First-principles data

- Zr3GeO8 [I-42m, No. 121], Au replacing Zr (AuZr) (8-fold site), 1 of 6 replaced: vdW-DF2 theoretical largest spacing between adjacent energy levels near the Fermi level 2.701 eV, theoretical E_gap (HOMO-LUMO) 0.052 eV
- wurtzite magnesium selenide, S replacing Se (SSe), 6.25% S-doped: r²SCAN theoretical largest spacing between adjacent energy levels near the Fermi level 3.384 eV, theoretical E_gap (HOMO-LUMO) 3.384 eV; vs experiment: undoped MgSe (zinc blende, F-43m): band gap 4.05 eV (300 K)
- tetragonal perovskite potassium manganese fluoride [I4/mcm, No. 140]: HSE06 theoretical largest spacing between adjacent energy levels near the Fermi level 5.190 eV, theoretical E_gap (HOMO-LUMO) 5.190 eV, maximum local spin moment 4.618 μB; vs experiment: KMnF3 (Pnma): ordered moment 4.8 μB (for Mn, give or take 0.2, at 10 K, by neutron diffraction, on a powder)
- Ca2NH (calcium nitride hydride) [R-3m, No. 166], neutral vacancy on the H sublattice (VH), 28 atoms/cell: TM (remark: doubtful) theoretical largest spacing between adjacent energy levels near the Fermi level 0.595 eV